r2SCAN shifted to the HSE06 gap run on Ba₃SrMo₄O₁₆ in P1, #1 finished: refractive index at long wavelengths = 1.95, electronic permittivity = 3.80, refractive index at 589 nm = 1.99, birefringence at long wavelengths = 0.033, birefringence at 589 nm = 0.036, Abbe number = 33
r2SCAN+rVV10 shifted to the HSE06 gap run on K4Au2SbP in Amm2 finished: refractive index at long wavelengths = 2.66, electronic permittivity = 7.05, refractive index at 589 nm = 3.31, birefringence at long wavelengths = 0.566, birefringence at 589 nm = 1.010, onset of direct absorption at 1 per μm = 1.94 eV
r2SCAN+U+rVV10 shifted to the HSE06 gap run on Cs₃Mo₂Br₉ in P6₃/mmc, #194 finished: refractive index at long wavelengths = 1.95, electronic permittivity = 3.80, refractive index at 589 nm = 2.02, birefringence at long wavelengths = 0.019, birefringence at 589 nm = 0.024, Abbe number = 19
r2SCAN+rVV10 shifted to the HSE06 gap run on Li₂Pb₂US₆ in C2/m, #12 finished: refractive index at long wavelengths = 2.63, electronic permittivity = 6.89, refractive index at 589 nm = 2.92, birefringence at long wavelengths = 0.297, birefringence at 589 nm = 0.443, onset of direct absorption at 1 per μm = 2.51 eV
r2SCAN shifted to the HSE06 gap run on natroxalate (Na₂C₂O₄) finished: refractive index at long wavelengths = 1.55, electronic permittivity = 2.40, refractive index at 589 nm = 1.57, birefringence at long wavelengths = 0.246, birefringence at 589 nm = 0.262, Abbe number = 50; vs measured: refractive index 1.524 (at 589 nm, middle principal value)
r2SCAN+rVV10 shifted to the HSE06 gap run on CsRbCdBr₄ in Ama2, #40 finished: refractive index at long wavelengths = 1.71, electronic permittivity = 2.94, refractive index at 589 nm = 1.75, birefringence at long wavelengths = 0.014, birefringence at 589 nm = 0.015, Abbe number = 30
r2SCAN shifted to the HSE06 gap run on TlPTeO₅ in P1̄, #2 finished: refractive index at long wavelengths = 1.89, electronic permittivity = 3.59, refractive index at 589 nm = 1.94, birefringence at long wavelengths = 0.125, birefringence at 589 nm = 0.143, Abbe number = 29
r2SCAN+rVV10 shifted to the HSE06 gap run on Li₃(TeO₃)(OH) in P2₁/m, #11 finished: refractive index at long wavelengths = 1.75, electronic permittivity = 3.08, refractive index at 589 nm = 1.79, birefringence at long wavelengths = 0.093, birefringence at 589 nm = 0.105, Abbe number = 33
r2SCAN shifted to the HSE06 gap run on LiSrAs in Pnma, #62 finished: refractive index at long wavelengths = 2.75, electronic permittivity = 7.56, refractive index at 589 nm = 3.23, birefringence at long wavelengths = 0.048, birefringence at 589 nm = 0.155, onset of direct absorption at 1 per μm = 2.19 eV
r2SCAN+rVV10 shifted to the HSE06 gap run on C3H5AgOS2 in P21/c finished: refractive index at long wavelengths = 2.06, electronic permittivity = 4.24, refractive index at 589 nm = 2.19, birefringence at long wavelengths = 0.389, birefringence at 589 nm = 0.544, Abbe number = 8.1
r2SCAN+rVV10 shifted to the HSE06 gap run on BaPaBr₆ in C2/m, #12 finished: refractive index at long wavelengths = 1.76, electronic permittivity = 3.11, refractive index at 589 nm = 1.79, birefringence at long wavelengths = 0.038, birefringence at 589 nm = 0.041, Abbe number = 36
r2SCAN shifted to the HSE06 gap run on LiNd2OsO6 in P21/c finished: refractive index at long wavelengths = 2.21, electronic permittivity = 4.89, refractive index at 589 nm = 2.32, birefringence at long wavelengths = 0.083, birefringence at 589 nm = 0.135, onset of direct absorption at 1 per μm = 2.71 eV